| crystal | space group | system | observed | functional | result |
|---|---|---|---|---|---|
| Y6Mg2AlIn3 | I4mm | on the lattice of Y6Zn2AlIn3 | - | DFT (r2SCAN) | lowest optical phonon at the zone centre (negative if imaginary) 71.02 cm⁻¹ |
| Mn2CoSn | No. 216 | uniaxially strained by -2.4% along [111] | - | MACE-MPA-0 (machine-learned potential) | lowest optical phonon at the zone centre (negative if imaginary) 150.1 cm⁻¹ |
| ZnNbF6 | No. 149 | - | - | DFT (LDA) | lowest optical phonon at the zone centre (negative if imaginary) 103.8 cm⁻¹ |
| CdS | P42/mnm | - | - | DFT (PBEsol) | lowest optical phonon at the zone centre (negative if imaginary) 18.34 cm⁻¹ |
| CsNa2InCl6 | No. 146 | - | - | PET-OMAD-S (machine-learned potential) | lowest optical phonon at the zone centre (negative if imaginary) 58.60 cm⁻¹ |
| SrB2O4 (strontium metaborate) | No. 66 | fixed CaB2O4 cell | unstrained SrB2O4 (Pbcn): refractive index = 1.65 (powder, at 589 nm, middle principal value, grain immersion) | DFT (r2SCAN) | lowest optical phonon at the zone centre (negative if imaginary) -54.65 cm⁻¹; mean electronic relative permittivity 2.876; long-wavelength refractive index (mean over directions) 1.696 |
| RbNaPtH2 | No. 160 | - | - | DFT (r2SCAN) | lowest optical phonon at the zone centre (negative if imaginary) 40.59 cm⁻¹; mean electronic relative permittivity 3.567; long-wavelength refractive index (mean over directions) 1.889; birefringence (extraordinary less ordinary index) -0.260 |
| AuAg3 | I4/mmm | - | - | DFT (PBEsol) | lowest optical phonon at the zone centre (negative if imaginary) 99.54 cm⁻¹ |
| LaAu2ZnGe | No. 119 | - | - | PET-OMat-S (machine-learned potential) | lowest optical phonon at the zone centre (negative if imaginary) 31.47 cm⁻¹ |
| Ba2LiAuAs2 | No. 187 | ε_biax = -2% in the (10-10) plane | - | DFT (PBEsol) | lowest optical phonon at the zone centre (negative if imaginary) 58.86 cm⁻¹ |
| LaCoP | No. 109 | ε_biax = +0.8% in the (001) plane | - | DFT (r2SCAN) | lowest optical phonon at the zone centre (negative if imaginary) 78.17 cm⁻¹ |
| NaTaO2 | No. 194 | - | - | DFT (PBEsol) | lowest optical phonon at the zone centre (negative if imaginary) 57.67 cm⁻¹; mean electronic relative permittivity 7.388; long-wavelength refractive index (mean over directions) 2.718 |